When an O atom (bonded to 1 In, 1 Ga and 1 Zn at 1.81 to 2.18 Å) in a-InGaZnO4 (cooling rate 3 K/ps) (defect-free, quenched sample 2) is calculated with LAK on r²SCAN geometries (remark: such values missed their lab check; a learned potential made the glass; the sign means little, as η is near 1), the ¹⁷O NMR quadrupolar coupling parameter C_Q is 3.02 MHz.

When the gas-phase dissociation PH2(tBu)⁺ → PH(tBu)⁺ (rearranged) + H is calculated with ωB97M-V//ωB97X-D3(BJ) (remark: not checked against measurements), the ΔE_diss(0 K) is 1.57 eV.

We ran HSE06 on coherent In0.5Ga0.5P/GaAs(001) heterostructure with no strain relaxation in In0.5Ga0.5P (interface 1) (remark: the alloy is an ordered stand-in; not checked against measurements) and found that its conduction band offset (CBM of In0.5Ga0.5P less that of GaAs) is 0.16 eV.

When the band of the Si-Si stretch of SiH2 bonded to Cl and Si (mixed with the motion of the slab's own bonds; one mode per cell) at the reacting site after the step SiH2Cl2(g) → SiH2Cl* + Cl* (at the two atoms of one dimer (bare Si and bare Si)) on otherwise H-terminated Si(001)-2×1 (2.4 nm² cell) is calculated with PBEsol (remark: the product may have lower forms), the harmonic normal-mode frequency is 451 cm^-1.

We ran r2SCAN on tetragonal B2GaRh5Sc2 (P4/mbm) and found that its lattice parameter a is 9.257 Å and its lattice parameter c is 3.059 Å. When it is measured, a = 9.253, c = 3.05 Å (diffraction).

When the reaction O-H* + Ru(EtCp)(dmpd) → O-Ru(dmpd)* + EtCpH (Ru(EtCp)(dmpd) = (2,4-dimethylpentadienyl)(ethylcyclopentadienyl)ruthenium) on β-Si3N4(0001) surface with OH and NH densities of 6.0 and 6.0 nm⁻², respectively (1.50 nm² cell, gas at 10 Pa) is calculated with transition-state theory on optB88-vdW//r²SCAN+rVV10 (remark: r2SCAN+rVV10 missed its lab check on sticking probabilities; the slab has a lower form; with estimated vibrations), the log k (base 10, k in s⁻¹) for the surface reaction from the adsorbed state at 250 °C is -2.0.

We ran B2GP-PLYP-D3(BJ)//ωB97X-D3(BJ) on H atom elimination from C2HF upon gas-phase electron capture to leave the C2F⁻ anion (parent molecule: fluoroacetylene) (remark: not checked against measurements) and found that its reaction threshold energy from thermochemistry at 0 K is 2.53 eV.

We ran ωB97X-D3(BJ) on the gas-phase protolysis Ir(C2H4)2Cp + HI → Ir(C2H4)2I + CpH and found that its entropy of activation at 298 K and 1 bar (singlet pathway, from separated reactants) is -158.5 J/(mol K) and its zero-point energy correction to the activation enthalpy from separated reactants (singlet pathway) is 11.7 kJ mol⁻¹.